First-principles data

Calculations on an Au_Pd center (site 3 of 4) in Hf-Pd-Zn compound HfPd9Zn2 (P4/mmm, #123) (sublattice concentration 1/18) with r²SCAN yield a cell parameter a of 3.944 Å, a lattice parameter c of 11.65 Å, a mean dopant-site bond length (CN = 12) of 2.775 Å and a ΔV/V (per-atom volumes) of 0.722 %.

With GGA-PBEsol, we obtain for Ba2GeO2S2 (P21/m, #11) an electron effective mass m* of 0.57 mₑ.

With MACE-MPA-0 (machine-learned potential), we obtain for the Zr-Co-Ni compound Zr4CoNi (Cmme, #67) an average volume per atom of 18.6 A^3/atom.

With r²SCAN, we obtain for a (0001) slab of Sr-Pt-In compound Sr2PtIn6 (P-3m1, #164) (12.6 Å thick) (remark: doubtful) a DOS near EF (about ±0.2 eV) of 0.666 states/eV per atom.

With r²SCAN, we obtain for Zr8N2O3(110) surface (C2/m, #12) (5.5 Å thick) a work function φ of 3.26 eV.

Calculations on a Sb_Ge center in MnYGeO5 (P-1, #2) (sublattice concentration 1/4) with SOGGA11 (remark: doubtful: it includes the strain energy of another functional's geometry) yield an energy of substitution of 1.88 eV.

Calculations on a neutral Mg_i center in MgCd6Te7 (magnesium cadmium telluride) (Imm2, #44) (supercell of 28 atoms) with DD-r²SCANH+SOC yield a calculated largest eigenvalue gap in the neighborhood of the Fermi level of 1.063 eV and a calculated energy of the lowest unoccupied state relative to the highest occupied state of 1.063 eV.

With r²SCAN, we obtain for a (100) slab of CsPb2Cl5 (cesium lead chloride) (Immm, #71) (4.3 Å thick) a calculated energy gap of 4.13 eV. Experiment gives bulk CsPb2Cl5 (tetragonal layered, I4/mcm) an optical gap of 4.27 eV (optical absorption).